Computed values

* orthorhombic YSeI (Pmmn, #59): rVV10 calculated direct band gap 2.035 eV
* trigonal In4Al2As3P3 (P3m1, #156): vdW-DF3-opt2 calculated direct band gap 0.452 eV
* cubic LiScNiSi (F-43m, #216), +2.4% (001) biaxial strain, out-of-plane dimension fixed: BLYP calculated direct band gap 0.954 eV
* rhombohedral CdSnS2 (R-3m, #166): HISS calculated direct band gap 0.969 eV
* hexagonal CsY2TlS4 (P-6m2, #187), at the lattice parameters of CsY2TlSe4: SCAN calculated direct band gap 2.920 eV
* tetragonal KLiZnSe2 (I-4m2, #119), at the lattice parameters of KLiZnS2: SOGGA calculated direct band gap 2.175 eV
* rhombohedral ordered Cs2S0.5Se0.5 (R-3m, #166): hybrid DFT (HSE06) calculated direct band gap 3.182 eV
* rhombohedral ordered Cd0.25Zn0.75S0.75Se0.25 (R3m, #160), under +4.5% shear between [0001] and [11-20]: hybrid DFT (HSE06) calculated direct band gap 2.300 eV, E_strain 3.250 meV per atom, shearing stress 1.046 GPa
* orthorhombic LaGaO3 (Pnma), +4.5% shear strain between [001] and [010]: DD-RSH-CAM calculated direct band gap 6.770 eV; vs measured: unstrained LaGaO3 (Pnma): band gap 4.4 eV
* tetragonal AgAlSe2 (P-4m2, #115), (001) in-plane biaxial strain of -0.75%: RS-DDH calculated direct band gap 1.818 eV; vs measured: unstrained AgAlSe2 (I-42d): band gap 2.55 eV
* ZrO2 (C2/m), on the lattice of TiO2: hybrid DFT (HSE06) calculated direct band gap 5.604 eV; vs measured: unstrained ZrO2 (monoclinic, P21/c): smallest direct gap 5.3 eV (electron energy loss spectroscopy)
* orthorhombic CaAgAsO4 (Cmcm, #63): MN12-SX calculated direct band gap 3.955 eV
* Ge2N2O (Imm2), -0.8% biaxial strain in the (001) plane: DFT (PBEsol) calculated direct band gap 3.199 eV
* tetragonal Na2LiGaI4 (I4/mmm, #139): HISS+SOC calculated direct band gap 2.759 eV
* tetragonal ordered MgS0.5Se0.5 (P-4m2, #115): DFT-LDA calculated direct band gap 0.884 eV
* Si4CGe3 (P-4m2): HSE12 (remark: doubtful) calculated direct band gap 0.222 eV